Computed values

Task: estimate the MACE-MPA-0 (machine-learned potential) result for ordered Sn0.5Ge0.5S in R-3m (remark: without LO-TO splitting).
Answer: highest zone-center phonon 235 cm⁻¹

Task: estimate the PBEsol result for La4B2N5 in C2/m (-1.6% [100] uniaxial strain).
Answer: density of states within about 0.4 eV of the Fermi level 0.142 states/eV per atom, energy relative to the unstrained cell 2.713 meV/atom and uniaxial stress, positive in tension -3.721 GPa

Task: estimate the PBEsol result for brannerite-type MnV2O6 in C2/m (remark: doubtful: the gap is so narrow that the bands may be crossed or inverted).
Answer: calculated band gap 0.02 eV
Experiment gives it a band gap of 1.31 eV (powder, diffuse reflectance).

Task: estimate the PBEsol result for Sn4GeSi7 in Cm.
Answer: density of states within about 0.4 eV of the Fermi level 0.160 states/eV per atom